Calculated properties

| Crystal | Space group | Case | Method | Remark | Result | expt. |
|---|---|---|---|---|---|---|
| Li1 Sc1 (100) surface | #129 | 9.6 Å slab | BLYP | - | vacuum work function 1.96 eV | - |
| alpha-Al (111) surface | - | 11.7 Å slab | WC | - | vacuum work function 4.14 eV | work function = 4.25 eV (fcc, (111) face) |
| CuPt-ordered Ga2PAs (11-20) surface | - | 3.9 Å slab | PBE | doubtful: it includes the strain energy of another functional's geometry | surface energy γ 0.49 J/m^2 | - |
| Ag1 In3 | #194 | - | PBE | - | density of states within about 0.4 eV of the Fermi energy 0.413 states/eV per atom | - |
| SnSi9C2 | Cm | neutral H interstitial, 36-atom cell, from the pure elements | MACE-MPA-0 (machine-learned potential) | - | E_f -0.05 eV | - |
| C1 N1 V2 (110) surface | #123 | 4.1 Å slab | r2SCAN | - | density of states within about 0.2 eV of the Fermi energy 0.979 states/eV per atom | - |
| Al2 Ga2 In1 N6 Sc1 | #8 | - | PET-OMat-S+D3(BJ) (machine-learned potential) | - | bulk elastic modulus 165 GPa | - |
| Cl2 Nb1 S2 | #12 | point defect V_Cl^0, calculated in a cell of 30 atoms | vdW-DF-cx | - | net spin magnetization integrated over the cell 1 μB; largest local magnetic moment (spin contribution) 0.598 μB | - |
| Al1 Ga1 Te2 | #156 | - | LDA | - | mh* (harmonic average over directions) 0.223 m_e | - |
| antifluorite Mg2Si (110) surface | - | 11.2 Å slab | SCAN | - | EA 3.55 eV | - |
| Mg1 O2 Zn1 (100) surface | #59 | 4.6 Å slab | MACE-MPA-0 (machine-learned potential) | - | surface energy γ 1.82 J/m^2 | - |
| Al3 Cu4 (11-20) surface | #166 | 4.0 Å slab | EAM (force field) | - | surface energy γ 1.27 J/m^2 | - |